* Mn3Y2Sb3O14 [C2/m]: PBE+U net magnetic moment μ 0.2 μB per atom
* MnGeO3 ilmenite, -1.2% uniaxial strain along [0001]: GGA-PBEsol net magnetic moment μ 0.0 μB per atom
* Pd2FeMn [Pmmm]: GGA-PBE (remark: not the ground state) net magnetic moment μ 1.9 μB per atom
* Ga3PtCe [I-4m2]: LAK net magnetic moment μ 0.2 μB per atom
* FePt2Ni9 [P4/mmm]: GGA-PBEsol net magnetic moment μ 0.8 μB per atom
* Li2MnV3O8 [P31c]: r²SCAN net magnetic moment μ 0.6 μB per atom
* Co4InBi [P-6m2], at 12 GPa: vdW-DF-cx net magnetic moment μ 0.4 μB per atom
* MnLiAs2O7 [C2]: r²SCAN net magnetic moment μ 0.0 μB per atom
* WVS4 [P-6m2]: DFT-LDA net magnetic moment μ 0.0 μB per atom
* RuBiO3 [Pm-3m]: GGA-PBEsol net magnetic moment μ 0.2 μB per atom
* RbFeTlF6 [Imma]: PBE+U net magnetic moment μ 0.0 μB per atom
* Ni3PtCo3Fe [P-4m2]: vdW-DF-cx net magnetic moment μ 1.2 μB per atom
* FeCoNi [Imm2], +1% biaxial strain in the (001) plane: DFT-LDA net magnetic moment μ 1.6 μB per atom [experiment: unstrained Fe0.3333Co0.3333Ni0.3333 (alloy, Fm-3m): saturation moment per atom 1.7 μB (5 K, SQUID magnetometry)]
* Sr2LaRuO6 [R-3], +3% biaxial strain in the (11-20) plane: LAK net magnetic moment μ 0.3 μB per atom
* PdCo3 [R-3m], -3% biaxial strain in the (0001) plane, other dimensions held: GGA-PBEsol net magnetic moment μ 1.3 μB per atom
* MnNiCo2 [I4/mmm], on the lattice of Co2NiAl: rSCAN net magnetic moment μ 2.0 μB per atom
* FeRbCl3 [P63/mmc], +1% biaxial strain in the (0001) plane: HSEsol net magnetic moment μ 0.8 μB per atom
* RuNi [P4/mmm], on the lattice of NiFe: AM05+SOC net magnetic moment μ 0.0 μB per atom
* 1T-VCl2: rSCAN (remark: not the ground state) net magnetic moment μ 1.0 μB per atom
* Na4RuIrO6 [C2], +1.5% uniaxial strain along [100]: WC net magnetic moment μ 0.2 μB per atom
* InMnO3 [P63/mmc]: HSE (remark: not the ground state) net magnetic moment μ 0.8 μB per atom
* corundum V2O3 [R-3c], at 15 GPa: revPBE net magnetic moment μ 0.4 μB per atom
* BiFe2ScO6 [R3]: GGA-PBEsol net magnetic moment μ 0.6 μB per atom
* L21 AlFe2Mn, on the lattice of VFe2Al: GGA-PBEsol net magnetic moment μ 0.5 μB per atom [experiment: unstrained AlFe2Mn (Fm-3m): saturation moment per atom 0.3425 μB (2 K, spontaneous magnetization)]